Computed values

formula & symmetry & system & theory & result & measured \\
\hline
AlPO4 & Cmmm & - & PBEsol+D3 & V/N 8.1 Å³/atom & AlPO4 (P3221): volume 12.88 Å³/atom (298 K, diffraction) \\
Pb$_3$SnS$_4$ & No. 12 & (001) biaxial strain, ε = +0.75% & DFT-r2SCAN & d$_{max}$ from Pb to its first coordination shell 3.012 Å; out-of-plane strain normal to (001) -0.531 % & - \\
CuAl$_4$ & No. 166 & keeping the AgAl$_4$ lattice & DFT-PBEsol & basal-plane resistivity due to electron-phonon scattering at room temperature 7.204 μΩ·cm; phonon-limited resistivity along the c axis at room temperature 8.934 μΩ·cm; electron-phonon interaction constant lambda 0.579; conduction-electron mean free path at room temperature 10.71 nm & - \\
reidite (ZrSiO4) & I41/a & - & HSE06+BSE & binding energy E$_b$ of the lowest-energy direct exciton 0.942 eV; optical gap (lowest bright exciton) 5.145 eV; n$_{BSE}$(589 nm) 2.050 & ZrSiO4 (zircon, I41/amd): refractive index 1.923 (at 589 nm, approximate) \\
CaSn$_2$Te$_3$ & No. 164 & - & DFT-PBEsol & calculated band gap 0.49 eV & - \\
Ba2ScAuO6 & Fm-3m & - & DFT-HSE06 & V/N 13.6 Å³/atom & - \\
Mg$_2$CdN$_2$ & No. 139 & - & rev-vdW-DF2 & average DOS within approximately ±0.2 eV of the Fermi level 0.208 states/eV per atom & - \\
CoNbVO$_6$ & No. 1 & - & SevenNet-l3i5 (machine-learned potential) & K$_0$ 84 GPa & - \\